Computed values

Q: What does vdW-DF-cx give for MnCdS2 in P-4m2, tetragonal (remark: not the ground state)?
A: The calculated bandgap is 0.78 eV.
In the lab, Mn0.5Cd0.5S (alloy) shows an optical gap of 2.24 eV (powder, direct-gap plot, (αhν)^2, diffuse reflectance Tauc plot).

Task: estimate the HSE06+D3(BJ) result for C3Te2 in Cmce, orthorhombic.
Answer: calculated smallest valence-to-conduction band gap at the same k-point 0.906 eV

Q: What does HSE06 give for ZnSiO3 in Ibam (+2% uniaxial strain along [001], other dimensions held)?
A: The calculated bandgap is 5.28 eV.

Q: What does r²SCAN give for Nb8Mo6FeNi in Fmmm, orthorhombic (external pressure of 6 GPa)?
A: The cell length a is 6.363 angstrom, the b-axis lattice constant is 8.906 angstrom, the cell length c is 17.75 angstrom, the calculated density is 9.469 g cm⁻³, the mean nearest-neighbor separation is 2.689 angstrom and the shortest bond length from Ni to its first coordination sphere is 2.696 angstrom.

Q: What does N12 give for BaGa2B2O7 in R32 (remark: doubtful)?
A: The hole effective mass (harmonic mean over directions) is 9.115 mₑ.

Q: What does PBE give for Y4Fe3Bi8 in P-4m2?
A: The formation energy per atom is -0.31 eV atom⁻¹.

Task: estimate the rev-vdW-DF2 result for FeS6F2 in P-1, triclinic (without spin polarization).
Answer: total energy with respect to the ferromagnetically initialised solution 912.1 meV per Fe atom

Task: estimate the r²SCAN result for RbSc5Te8 in C2/m, monoclinic (under uniaxial strain of -1% in the [100] direction).
Answer: volume 32.1 Å³/atom

Q: What does PET-OMAD-S (machine-learned potential) give for TlSnSbBr6 in P312?
A: The formation energy per atom is -0.82 eV atom⁻¹.

Task: estimate the r²SCAN result for La2Pd4P3 in I-4m2, tetragonal (remark: without LO-TO splitting).
Answer: highest-frequency Γ mode without LO–TO splitting 361 1/cm

Task: estimate the MS-PBEl result for Ga2Se2Te in I4_1md, tetragonal ((100) plane strained biaxially by +0.5%) (remark: doubtful).
Answer: hole effective mass (harmonic mean over directions) 0.545 mₑ

Q: What does HSE06 give for PtSe2 in Pa-3?
A: The density of electronic states g(E) within roughly 0.4 eV on either side of the Fermi level is 0.459 states/eV per atom.

Task: estimate the rVV10 result for Ta4MoSe10 in Cm, monoclinic.
Answer: formation energy per atom -0.71 eV atom⁻¹

Q: What does SG4 give for WMoS2Se2 in R3m, rhombohedral (remark: doubtful: it includes the strain energy of another functional's geometry)?
A: The formation energy per atom is -0.78 eV atom⁻¹.

Q: What does r²SCAN give for Co2PdGeSi2 in P4/mmm, tetragonal (external pressure of 6 GPa)?
A: The spectral reflectance at 589 nm is 52.77 %, the real part of the complex refractive index at 589 nm is 2.518, the extinction coefficient at 589 nm is 2.991, the real part of the complex refractive index at 193 nm is 2.708 and the extinction coefficient at 193 nm is 2.629.

Task: estimate the TM result for ZnHfN2 in I4_1/amd, tetragonal.
Answer: hole effective mass (harmonic mean over directions) 0.571 mₑ

Task: estimate the r2SCAN+D4 result for C16H8N2 in P-1.
Answer: volume 10.2 Å³/atom
In experiments on it, the volume is 10.38 Å³/atom (103 K, diffraction).

Task: estimate the PBEsol result for Cs2BaCd2S4 in C2/m.
Answer: volume 31.1 Å³/atom

Task: estimate the MS-B86bl result for U4ReOsAl6 in P-3m1, trigonal (under uniaxial strain of +3% in the [0001] direction).
Answer: density of electronic states g(E) within roughly 0.4 eV on either side of the Fermi level 1.454 states/eV per atom, spin polarization near EF 48.94 % and maximum local spin moment 2.094 μ_B

Task: estimate the LDA result for Pd2CrTe4 in C2/m, monoclinic (90° spin spiral).
Answer: maximum local spin moment 2.201 μ_B and magnetic energy difference ΔE vs. the FM-start calculation 17.01 meV per Cr atom

Q: What does PBEsol+SOC give for Hf5MoCo4 in P4/mmm, tetragonal?
A: The density of electronic states g(E) within roughly 0.2 eV on either side of the Fermi level is 0.909 states/eV per atom, the maximum local spin moment is 0.820 μ_B and the largest single-atom μ_orb (magnitude) is 0.058 μ_B.

Q: What does r²SCAN give for Ag2AuCu5 in Amm2, orthorhombic (external pressure of 10 GPa)?
A: The density of electronic states g(E) within roughly 0.2 eV on either side of the Fermi level is 0.261 states/eV per atom.

Q: What does HSE06 give for MnCN2 in P6_3/mmc, hexagonal (remark: not the ground state)?
A: The G_Hill is 31.21 GPa, the E_VRH is 84.98 GPa, the C11 is 133.6 GPa, the C12 is 55.33 GPa, the C13 is 73.86 GPa and the C33 is 329.4 GPa.

Task: estimate the PET-MAD-S 1.6 (machine-learned potential) result for TiRh3B in Pm-3m, cubic.
Answer: volume 13.2 Å³/atom

Q: What does SevenNet-0 (machine-learned potential) give for MgZrCoIn in F-43m?
A: The G_Hill is 15.84 GPa, the E_VRH is 45.42 GPa, the C11 is 122.3 GPa, the C12 is 110.2 GPa, the C44 is 29.46 GPa and the Poisson's ratio νH in the Hill approximation is 0.434.

Task: estimate the r²SCAN result for ScVSb in I4/mmm, tetragonal.
Answer: B0 109 GPa

Q: What does rev-vdW-DF2 give for Ta2Sn3SSe9 in P3m1, trigonal?
A: The formation energy per atom is -0.49 eV atom⁻¹.

Q: What does HSE06 give for Zr2Sn2PtSe10 in P3m1, trigonal (remark: doubtful: it includes the strain energy of another functional's geometry)?
A: The formation energy per atom is -0.87 eV atom⁻¹.

Q: What does PET-OMat-S (machine-learned potential) give for CsRbMg2SbP in P-3m1, trigonal?
A: The B0 is 22 GPa.

Task: estimate the mBEEF result for Fe2YO in Imma, orthorhombic (remark: doubtful: the cells may be in different spin or electronic states, so their differences needn't come from the stated change).
Answer: density of electronic states g(E) within roughly 0.2 eV on either side of the Fermi level 0.781 states/eV per atom, spin polarization near EF 25.02 % and maximum local spin moment 2.084 μ_B

Q: What does rVV10 give for Mo2NbVSe8 in Pmm2, orthorhombic?
A: The net magnetic moment μ is 0.05 μ_B/atom.

Q: What does PET-OMat-S (machine-learned potential) give for Ti3Ru in Fm-3m?
A: The volume is 15.6 Å³/atom.